Task: estimate the DFT-PBE result for ZrTa3Si4 (#6).
Answer: average volume per atom 16.0 Å³ per atom

Q: What does WC give for Al3PAs2 (#156) (biaxial ε∥ = +1%, (0001) plane)?
A: The strain energy is 2.261 meV/atom and the half-trace of the in-plane stress tensor (compression negative) is 1.625 GPa.

Q: What does MACE-MPA-0 (machine-learned potential) give for Sn2GeSiO8 (#35)?
A: The shear modulus (VRH average) is 115.8 GPa, the modulus of elasticity (Hill average) is 291.2 GPa, the Poisson's ratio from the Hill-averaged bulk and shear moduli is 0.257, the isotropic aggregate VP is 7.635 km s⁻¹, the transverse sound velocity vt of the polycrystalline aggregate is 4.367 km s⁻¹ and the ΘD (elastic) is 657.2 K.

Q: What does DFT-PBEsol give for perovskite TiFeO3 (#62) (remark: not the ground state)?
A: The unit cell dimension a is 5.199 Å, the b-axis lattice constant is 7.403 Å, the unit-cell parameter c is 5.099 Å, the D_calc is 5.135 g cm⁻³, the average nearest-neighbour interatomic distance is 1.967 Å and the min. O–1NN distance is 1.951 Å.
Experiment gives TiFeO3 (ilmenite, R-3) a density of 4.7 g/cm³.

Q: What does r²SCAN+D3(BJ) give for trigonal Te (#154) (+0.8% [1-100] uniaxial strain)?
A: The min. optical phonon freq. at Γ (imag. as negative) is 88.81 cm-1.

Q: What does PBE+D3(BJ) give for WReSe4 (P-6m2)?
A: The electronic density of states near the Fermi level (within about 0.2 eV) is 0.559 states/eV per atom.

Task: estimate the DFT (LDA) result for NbO2 (#88) (-1.6% [001] uniaxial strain) (remark: doubtful: the gap is so narrow that the bands may be crossed or inverted).
Answer: calculated energy gap 0.06 eV
As measured, NbO2 (distorted rutile, body-centred tetragonal, I41/a) has a band gap of 0.88 eV (film, resistance versus temperature).

Task: estimate the MACE-MPA-0+D3(BJ) (machine-learned potential) result for 1T-SnSe2 (#164) (+1% [11-20] uniaxial strain).
Answer: strain energy 0.608 meV/atom and σ (uniaxial, tension positive) 0.750 GPa

Task: estimate the EAM (force field) result for beta-Ti3Au (#223) (biaxial ε∥ = +1.6%, (001) plane).
Answer: min. optical phonon freq. at Γ (imag. as negative) 51.22 cm-1

Task: estimate the DFT-PBE result for HfSn3O8 (P-4m2).
Answer: calculated energy gap 1.21 eV

Task: estimate the DFT-PBEsol result for KFeSSe (Cc) (+1.2% biaxial strain in the (001) plane) (remark: not the ground state).
Answer: net spin moment 0.66 μB/atom

Task: estimate the GFN1-xTB (tight binding) result for Ga3PAs2 (#156) (biaxial ε∥ = +1.5%, (0001) plane).
Answer: min. optical phonon freq. at Γ (imag. as negative) 47.07 cm-1

Q: What does rVV10 give for CdPbSe2 (#99) (P = 2 GPa)?
A: The unit cell dimension a is 5.297 Å, the unit-cell parameter c is 3.869 Å, the D_calc is 7.304 g cm⁻³ and the average nearest-neighbour interatomic distance is 2.812 Å.

Task: estimate the DFT-PBE result for Fe2Si (#164).
Answer: net spin moment 0.67 μB/atom

Q: What does GFN1-xTB (tight binding) give for columbite TiO2 (-1.5% axial strain along [001] at fixed cross-section)?
A: The min. optical phonon freq. at Γ (imag. as negative) is 145.2 cm-1.

Task: estimate the DFT-PBEsol result for Ag3In3Sn2 (Pm).
Answer: D_calc 8.232 g cm⁻³, average nearest-neighbour interatomic distance 2.807 Å, unit cell dimension a 5.600 Å, b-axis lattice constant 4.477 Å, unit-cell parameter c 7.289 Å and angle β between the conventional lattice vectors a and c 91.74 deg